Calculated properties

HSE06 run on antifluorite sodium monosulfide in Fm-3m finished: calculated band-gap energy = 3.55 eV
DD-r²SCANH run on Be2 Mg1 P2 in P-3m1 finished: calculated band-gap energy = 1.56 eV
HSE06 run on lithium niobate-type magnesium titanium trioxide finished: calculated band-gap energy = 5.12 eV [experiment: MgTiO3 (geikielite, R-3): band gap = 3.7 eV]
HSE06 run on Cu16Zn7TiSn8Se24S8 in P1 finished: calculated band-gap energy = 0.44 eV
G0W0 with spin-orbit coupling run on In1 Se3 Y1 in R3m finished: calculated band-gap energy = 1.72 eV
HSE06 run on Ca1 Mg1 S2 in R-3m finished: calculated band-gap energy = 3.80 eV
r2SCAN run on Cd1 Mg1 O2 in R-3m finished: calculated band-gap energy = 2.05 eV
r²SCAN+rVV10 run on Li2SrSnTe4 in I-42m finished: calculated band-gap energy = 0.74 eV
QSGW run on Ag1 La5 Se8 in I-4 finished: calculated band-gap energy = 2.70 eV
r2SCAN run on Bi3 Ga1 S6 in Cmc21 finished: calculated band-gap energy = 1.73 eV
DD-r²SCANH with spin-orbit coupling run on CaZn2N2 in P-3m1 finished: calculated band-gap energy = 2.08 eV [experiment: band gap = 1.98 eV (trigonal, isostructural to CaMg2N2, ceramic, 10 K, photoluminescence)]
HSE06 run on Cu1 Ge1 La3 Se7 in P63 finished: calculated band-gap energy = 2.15 eV [experiment: band gap = 2.0 eV (hexagonal, approximate value)]
HSE06 run on Ag2 Ba1 O2 in I41/amd finished: calculated band-gap energy = 3.07 eV
HSE06 run on Ba1 S4 Si1 Sr1 in P21/m finished: calculated band-gap energy = 3.88 eV
DD-RSH-CAM with spin-orbit coupling run on chalcopyrite magnesium silicon arsenide finished: calculated band-gap energy = 1.83 eV [experiment: optical gap = 1.83 eV (at an unstated temperature)]
HSE06 run on FeGa3 in P42/mnm finished: calculated band-gap energy = 0.95 eV